{"compound": "rhombohedral CrMnO12P3Ti", "space_group": "R3c, rhombohedral", "method": "r²SCAN+U", "elastic constant (C11) [GPa]": 250, "elastic constant (C12) [GPa]": 112, "elastic constant (C13) [GPa]": 95.9, "elastic constant (C33) [GPa]": 217, "elastic constant (C44) [GPa]": 64.4, "elastic constant (C14) [GPa]": -3.6}
{"compound": "triclinic C18H22N2O10", "space_group": "P-1, triclinic", "method": "r²SCAN+rVV10", "field gradient Vzz (N) [×10²¹ V/m²]": -6.43, "field gradient's asymmetry (N)": 0.28, "quadrupole coupling size (N) [MHz]": 3.18, "highest NQR line (N) [MHz]": 2.61}
{"compound": "orthorhombic BaO6SbSrY", "space_group": "P222, orthorhombic", "method": "r²SCAN", "mean Bader charge (Ba) [e]": 1.58, "mean Bader charge (Sr) [e]": 1.64, "mean Bader charge (Y) [e]": 2.22, "mean Bader charge (Sb) [e]": 3.06, "mean Bader charge (O) [e]": -1.41}
{"compound": "rhombohedral Hf2Mn3W", "space_group": "R-3m, rhombohedral", "method": "r²SCAN", "states at the Fermi level [per eV per atom]": 0.43}
{"compound": "tetragonal Co2NiTa", "space_group": "I-4m2, tetragonal", "method": "r²SCAN", "volume [Å³ per atom]": 12}
{"compound": "triclinic C17H12BrN3O6", "space_group": "P-1, triclinic", "method": "r²SCAN+rVV10", "volume [Å³ per atom]": 10}
{"compound": "tetragonal Ni3Ta2", "space_group": "P4/nmm, tetragonal", "method": "r²SCAN", "volume [Å³ per atom]": 13}
{"compound": "monoclinic LiMoO7P2", "space_group": "P21, monoclinic", "method": "r²SCAN+U", "volume [Å³ per atom]": 13, "expt.": "volume = 12.40 Å³/atom (diffraction)"}
{"compound": "monoclinic O6Sr2WY", "space_group": "C2/m, monoclinic", "method": "r²SCAN+U", "mean Bader charge (Sr) [e]": 1.62, "mean Bader charge (Y) [e]": 2.20, "mean Bader charge (W) [e]": 2.87, "mean Bader charge (O) [e]": -1.39}
{"compound": "Tl3NpSn2S6", "space_group": "C2/m", "method": "r²SCAN+rVV10", "largest spin moment within a sphere [μB]": 2.93}
{"compound": "orthorhombic Bi3Zr13", "space_group": "Amm2, orthorhombic", "method": "r²SCAN", "volume [Å³ per atom]": 24}
{"compound": "tetragonal Bi2Nb2O9Pb", "space_group": "I4/mmm, tetragonal", "method": "r²SCAN", "energy above hull [meV/atom]": 29, "cohesive energy [eV/atom]": 5.40, "density [g/cm³]": 8.38, "formation energy with spin-orbit coupling [eV/atom]": -2.037}